Formula; Symmetry; Case; Theory; Remark; Volume [Å³/atom]; measured
Ni2ZnCu; Fm-3m; -; r2SCAN meta-GGA; -; 11.2; -
NbVN2; P-6; +1.5% biaxial strain in the (0001) plane; PET-OMat-S (machine-learned potential); -; 10.2; -
LaRu3Si2; P6/mmm; -; DFT (PBEsol); -; 16.3; LaRu3Si2 (P63/m): volume = 16.55 Å³/atom (diffraction)
dhcp Co; -; -; DFT (PBEsol); -; 10.4; Co (Fm-3m): volume = 11.13 Å³/atom (diffraction)
Sn4S4SeTe3; Pm; -; PBE+D3(BJ); -; 27.2; -
HfZrO4; Cmmm; -; DFT (PBE); -; 12.8; -
CsKF2; P4/mmm; -; DFT-LDA; -; 21.4; -
HgAgBrI; P3m1; at 6 GPa; PBE+D3(BJ); -; 24.8; -
CaCdCo5Zn5; P3m1; -; DFT (PBEsol); -; 14.3; -
In4TeSe2S; P3m1; -; PBE+D4; -; 30.2; -
K6NbPSe8; R3; -; r2SCAN meta-GGA; -; 31.8; -
NiV2O6; C2/m; -; DFT (PBEsol); -; 12.3; NiV2O6 (P-1): volume = 10.88 Å³/atom (diffraction)
TiSi2O6; C222; -; PET-MAD-S 1.6+D3(BJ) (machine-learned potential); -; 15.5; -
Ba2SnNbO6; P4/mmm; -; AM05; -; 14.2; -
ZnSnO2; P4mm; at 4 GPa; PET-OMat-S+D3(BJ) (machine-learned potential); -; 14.7; -
CuAu-ordered InGaP2; P-4m2; -; PET-MAD-S 1.6 (machine-learned potential); -; 22.9; -
GeSiN2O; P2_1; -1.2% biaxial strain in the (001) plane; DFT-LDA; -; 12.5; -
WTa7; P2/m; -; DFT (PBEsol); -; 17.4; -
SiGe; Pm; -1.6% uniaxial strain along [010]; SevenNet-0 (machine-learned potential); -; 21.9; -
Hf2Ta3C5; R-3m; +2% biaxial strain in the (0001) plane; DFT (PBEsol); -; 11.7; -
Ga7AlP8; P-4m2; +2.4% biaxial strain in the (001) plane; r2SCAN+D3(BJ); -; 20.5; -
GaGe2BiSe5; P3m1; -; rev-vdW-DF2; -; 24.4; -
Pb5S3Se2; R-3m; +1.5% biaxial strain in the (0001) plane; RPBE; -; 29.5; -
hcp La; P6_3/mmc; -; r2SCAN+D3(BJ); -; 36.6; La (Fm-3m): volume = 37.13 Å³/atom (diffraction)
antiperovskite Ni2Fe2N; P4/mmm; -; r2SCAN meta-GGA; -; 10.5; -
CuAlCr4S8; F-43m; at 3 GPa; SevenNet-0 (machine-learned potential); -; 17.1; -
Ir3Cd3AlAs; Pmm2; -; DFT (PBEsol); -; 17.3; -
Fe3Co; R-3m; -; MEAM (force field); -; 11.6; -
Pb2SnNb3O9; P4/mmm; -; DFT (PBEsol); -; 13.1; -
In4NPAs2; Cm; -; PET-OMat-S (machine-learned potential); -; 24.9; -
TaVTe2; R-3m; -; SevenNet-l3i5 (machine-learned potential); doubtful: it relaxed to a cell whose proportions differ from the given one's by over 8%; 22.6; -
AlCoPtNi; Pmmm; +1% uniaxial strain along [001]; DFT (PBEsol); -; 12.3; -